First-principles data

1. Ca2Cu6P5 in I4/mmm, (107) surface: r²SCAN surface energy 0.63 J m⁻²
2. Na5Sn2 in R-3m: r²SCAN+rVV10 calculated density 3.16 g/cm³, formation energy ΔE_cp relative to the most competing phases -2 meV per atom, E_coh 2.04 eV atom⁻¹, D(E_F) 0.25 per eV per atom
3. MnCu4In in P6_3mc: Meep, on r²SCAN wire-grid PER at 365 nm 23.5 dB, wire grid polarizer transmission (365 nm) 66 %
4. ZrFe3Si2 in Pmmn, wavelength: 633, thickness: 10: r²SCAN, from the optical spectrum plasma frequency ω_p of the free electrons 2.10 eV
5. SrMg14ZnO16 in I4/mmm: r²SCAN largest principal value of the r2SCAN BTE lattice thermal conductivity tensor at 300 K 9.79 W/m-K
6. B2 YIn in Pm-3m: r²SCAN mean atomic volume 26.5 Å³ per atom; vs observed: volume = 27.65 Å³/atom (diffraction)
7. Sc4V2O9 in P-3c1: r²SCAN+U (remark: without LO-TO splitting) highest optical phonon frequency at Γ 700 1/cm
8. Th3OsSe2 in C2/m: r²SCAN net spin moment 0.00 Bohr magnetons per atom
9. Sr2NiWO6 in I4/m, (001) surface: r²SCAN surface energy 1.33 J m⁻²
10. olivine-type Mg2SiS4: r²SCAN net spin moment 0.00 Bohr magnetons per atom
11. SiTe in Cmc2_1: HSE computed smallest direct gap 1.08 eV
12. BiGaTeO6 in P312: DD-RSH-CAM with spin-orbit coupling computed E_g 3.86 eV; vs observed: band gap = 3.49 eV (298 K, UV-vis diffuse reflectance)